Calculated properties

compound  space group  case  theory  remark  result  measured
tetragonal Mg$_{3}$CdAg$_{2}$  P4/mmm  -  SCAN  doubtful: the k-mesh, or the interpolation on it, may be too coarse  density of states within about 0.2 eV of the Fermi energy 0.263 states/eV per atom  -
monoclinic Ta$_{2}$IrNi$_{8}$  C2/m  +0.75% (001) biaxial strain  DFT-HSE06  -  calculated E$_{gap}$ 0.0 eV  -
orthorhombic Pb$_{4}$S$_{3}$Se  Amm2  -  rev-vdW-DF2  doubtful  hole effective mass m$_{h}$* harmonically averaged over directions 0.295 m0  -
triclinic C$_{26}$H$_{10}$N$_{4}$S$_{4}$  P-1  -  rVV10  doubtful  electron effective mass m* 1.29 m0  -
rhombohedral Cd$_{3}$ZnS$_{2}$Se$_{2}$  R-3m  -  DFT-r2SCAN  doubtful  density of states within about 0.2 eV of the Fermi energy 0.085 states/eV per atom  -
tetragonal YAu$_{4}$Ag$_{2}$  I4/mmm  -  PET-MAD-S 1.6 (machine-learned potential)  -  volume per atom 19 Å3/atom  -
W3Mo3Ni2  P4mm  -  HSE12+SOC  -  calculated E$_{gap}$ 0.0 eV  -
HgSnAs2  Cm  -  PET-MAD-S 1.6 (machine-learned potential)  -  ΔH$_{f}$ 0.0 eV/atom  -
orthorhombic Cd$_{3}$MgS$_{2}$Se$_{2}$  Cmmm  under uniaxial strain of +1% in the [010] direction  DFT (LDA)  -  energy relative to the unstrained structure 0.648 meV/atom; tension-positive uniaxial stress 1.160 GPa  -
monoclinic Mg$_{2}$GeSiO$_{6}$  Cc  under uniaxial strain of +2.4% in the [001] direction  DFT-r2SCAN  -  volume per atom 11 Å3/atom  -
L21 Co$_{2}$MnGa  -  +2.4% (001) biaxial strain  DFT-r2SCAN  -  net magnetization 1.1 μ_B/atom  unstrained Co2MnGa (L21, Fm-3m): saturation moment per atom = 1.01 μB (spontaneous magnetisation at 4.2 or 5 K)
orthorhombic ZrRuSi  Pnma  under uniaxial strain of -2.4% in the [001] direction  DFT-HSE06  -  density of states within about 0.4 eV of the Fermi energy 0.262 states/eV per atom  -
hexagonal Ti$_{2}$SnN  P6$_{3}$/mmc  -  PET-OMat-S (machine-learned potential)  -  ΔH$_{f}$ -1.1 eV/atom  -
YbRuIn2  Cmcm  -  DFT-r2SCAN  doubtful  density of states within about 0.2 eV of the Fermi energy 1.919 states/eV per atom  -
orthorhombic Pb$_{2}$SeTe  Pmn2$_{1}$  -  DFT-HSE06  -  calculated E$_{gap}$ 0.9 eV  PbSe0.5Te0.5 (alloy, Fm-3m): band gap = 0.3 eV (300 K, optical gap)
VCu3  Fm-3m  -  DFT-PBEsol  -  density of states within about 0.2 eV of the Fermi energy 0.549 states/eV per atom; average Fermi velocity 2.834 10⁵ m/s; shear modulus (VRH average) 59.87 GPa; isotropic Young's modulus in the Voigt–Reuss–Hill (VRH) scheme 161.9 GPa; Poisson's ratio (Hill) 0.352  -
orthorhombic LuNiSi$_{2}$  Cmcm  -  DFT-r2SCAN  -  D$_{calc}$ 7.997 g/cc; mean NN distance 2.489 angstrom; a-axis lattice constant 3.922 angstrom; unit-cell edge length b 9.828 angstrom; unit cell dimension c 6.246 angstrom; average of the 12 shortest interatomic distances from the Si site 2.794 angstrom  -
NaK5P2  P3m1  -  r2SCAN-L  doubtful  hole effective mass m$_{h}$* harmonically averaged over directions 1.867 m0  -
rhombohedral Hf$_{3}$Ti$_{2}$C$_{2}$N$_{3}$  R3m  -  DFT-HSE06  -  density of states within about 0.2 eV of the Fermi energy 0.206 states/eV per atom  -
C14H10In2Cl4O4  P-1  -  vdW-DF3-opt2  doubtful  electron effective mass m* 2.95 m0  -
triclinic ZnCdGe$_{2}$P$_{3}$As  P1  -  DFT-PBEsol  -  ΔH$_{f}$ -0.1 eV/atom  -
monoclinic PbGe$_{2}$Br$_{6}$  C2/m  -  rSCAN  -  median photon energy of the optical transitions 5.353 eV  -
tetragonal BaCuTe$_{2}$  P4/nmm  -  DFT-HSE06  doubtful: it includes the strain energy of another functional's geometry  ΔH$_{f}$ -1.1 eV/atom  -
Ni3Te4  R-3m  -  DFT-HSE06  -  volume per atom 20 Å3/atom  -
trigonal MgCu$_{5}$S$_{5}$Se  P3m1  ε$_{biax}$ = +1.5% in the (0001) plane, all other strains zero  MS-PBEl  -  calculated E$_{gap}$ 0.0 eV  -
Pt3Se4Te2  Cm  at 6 GPa  rev-vdW-DF2  -  density of states within about 0.2 eV of the Fermi energy 0.341 states/eV per atom  -
monoclinic Ba$_{3}$IrO$_{6}$  C2/m  -2.4% (010) biaxial strain  DFT-r2SCAN  -  ⟨σ$_{∥}$⟩ (tension positive) -4.206 GPa  -
rhombohedral CaPS$_{3}$  R-3  -  DD-RSH-CAM  -  calculated direct band gap 4.569 eV  -
monoclinic C12H8AgN5S3  C2  -  rVV10  doubtful: it relaxed to a cell whose proportions differ from the given one's by over 8%  density of states within about 0.4 eV of the Fermi energy 0.084 states/eV per atom  -
cubic Pd$_{2}$CuSn  Fm-3m  -  SevenNet-0 (machine-learned potential)  without LO-TO splitting  ω$_{max}$(Γ) 133 1/cm  -
cubic Na2UBr6  Fm-3m, no. 225  -  DFT-HSE06  doubtful  calculated E$_{gap}$ 0.0 eV  -
Sr4ZnCdGe4O2S12  P-4  -  DFT (LDA)  doubtful  hole effective mass m$_{h}$* harmonically averaged over directions 1.594 m0  -